scheelite-type ScVO4 (space group I41/a), La substituting for V, 1 in 8 / AM05 / calculated widest gap near the Fermi level 2.154 eV / calculated gap between filled and empty levels 0.000 eV [experiment: undoped ScVO4 (I41/amd): optical gap = 3.49 eV (77 K, lowest band of the luminescence excitation spectrum)]
ordered Sn0.5Ge0.25Si0.25 (space group Ama2, no. 40), neutral Ge vacancy (V_Ge), 32-atom supercell, elemental reference states / MACE-MPA-0 (machine-learned potential) / formation energy -0.1 eV
TiMoAl6 (space group P4/mmm, no. 123), neutral N in an interstitial position (N_i), supercell of 32 atoms / r²SCAN+SOC / density of states within about 0.4 eV of the Fermi level 0.286 states/eV per atom
RbKMnF6 (space group F-43m, no. 216), (110) slab, t_film = 5.9 Å / DFT-PBEsol / surface energy 0.1 J/m2
Ti4RuPd (space group P4/mmm, no. 123), (101) slab, t_film = 8.7 Å / DFT-PBEsol / work function 3.4 eV
MoNiSi (space group Pnma, no. 62), (001) slab, t_film = 10.4 Å / DFT-r2SCAN / density of states within about 0.2 eV of the Fermi level 0.693 states/eV per atom
Fe4PtNi (space group Pmmm, no. 47) / HSE12s / magnetic moment 2.3 μB/atom
ordered GaTe0.5S0.5 (space group P-3m1, no. 164), sheet, 4 layers thick / HSE06+D3 / calculated band gap 1.5 eV
Ti3Ru4Zn (space group R-3m, no. 166), (11-20) slab, t_film = 8.6 Å / PET-MAD-S 1.6 (machine-learned potential) / surface energy 2.6 J/m2
Y2InSn2 (space group P4/mbm, no. 127) / DFT-HSE06 (remark: doubtful: it includes the strain energy of another functional's geometry) / formation energy -0.7 eV/atom
PbSnRu2O6 (space group R3), Cr substituting for Ru (site 1 of 2), 1 in 6 / DFT-r2SCAN / substitution energy -3.7 eV
Sr4Ca3, (110) film, thickness ≈ 10 Å, indexed as {110} in the underlying cubic cell, Sc substituted for the outermost Ca / DFT-PBEsol / mean distance to the nearest neighbour 3.468 Å / height between the outermost atoms 6.635 Å / distance from a replaced site to the nearest atom of the rest of the film 3.291 Å
Zr3Ta3Al2C4 (space group P3m1, no. 156), neutral C vacancy (V_C) (site 4 of 4), 36-atom supercell, elemental reference states / MACE-MPA-0 (machine-learned potential) / formation energy 2.3 eV
In7AsSb6 (space group I-4m2, no. 119), Cd-on-In substitution (Cd_In) (site 2 of 4), substituted fraction x = 1/14 / DFT-HSE06 (remark: doubtful: it includes the strain energy of another functional's geometry) / substitution energy 0.7 eV
HfIr2Zn (space group Fm-3m) / mBEEF (remark: doubtful) / density of states within about 0.4 eV of the Fermi level 0.166 states/eV per atom
RhPdAs, (10-10) film, film thickness ~11 Å, plane indexed on the ordered lattice / DFT-HSE06 / work function 4.7 eV
CsAgCl2 (space group P4/nmm), (100) surface, 7.4 Å film / DFT-HSE06 / mean distance to the nearest neighbour 2.812 Å / distance between the film's outermost nuclei 5.346 Å / shortest distance between two atoms 2.495 Å
Zr2S3Se (space group C2/m) / r²SCAN+D3(BJ) / volume 24 Å³/atom
hexagonal BaBr2 (space group P-62m) / PET-OMat-S (machine-learned potential) / volume 35 Å³/atom [experiment: BaBr2 (Pnma): volume = 33.90 Å³/atom (diffraction)]
Rh2Cu5 (space group C2/c, no. 15), (110) slab, t_film = 8.3 Å / DFT-r2SCAN / surface energy 2.0 J/m2
BaAg2SnS2Se2 (space group C2, no. 5), (100) slab, t_film = 12.3 Å / mBEEF / electron affinity 4.1 eV
Co2Sn3 (space group P63/mmc), (0001) surface, 18.9 Å film / DFT-r2SCAN / surface energy 0.8 J/m2
YTlSeTe (space group P-6m2, no. 187), (11-20) slab, t_film = 4.2 Å / mBEEF / electron affinity 3.2 eV
FeGa4 (space group Im-3m, no. 229), neutral antisite Fe on the Ga sublattice (Fe_Ga), supercell of 25 atoms / DFT-PBEsol / density of states within about 0.4 eV of the Fermi level 0.581 states/eV per atom / spin polarisation near the Fermi level 3.73 % / net spin moment of the cell 5.442 μB / largest spin moment on one atom 1.895 μB
Ir4Co6NiPtAl4 (space group Fmmm, no. 69) / SOGGA (remark: doubtful: it includes the strain energy of another functional's geometry) / formation energy -0.3 eV/atom
La6Co2N (space group C2/m, no. 12) / WC / density of states within about 0.2 eV of the Fermi level 1.038 states/eV per atom
Ge2PN3 (space group P21) / DFT-r2SCAN / volume 12 Å³/atom
Li2TaO3 (space group C2/m, no. 12), (010) slab, t_film = 4.4 Å / DFT (LDA) / electron affinity 2.8 eV
Ti6O (space group P-31c, no. 163), Se-on-O substitution (Se_O), substituted fraction x = 1/6 / DFT-HSE06 / substitution energy 5.2 eV
PdSnSe4 (space group P2/m, no. 10), sheet, 2 layers thick / DFT (LDA) / ionization potential 5.7 eV
In7As5Sb2 (space group C2/m), Se substituting for Sb, 1 in 4 / DFT-r2SCAN / substitution energy -1.5 eV
La2Pd2Sn (space group P4/mbm, no. 127) / r²SCAN+SOC / density of states within about 0.2 eV of the Fermi level 0.599 states/eV per atom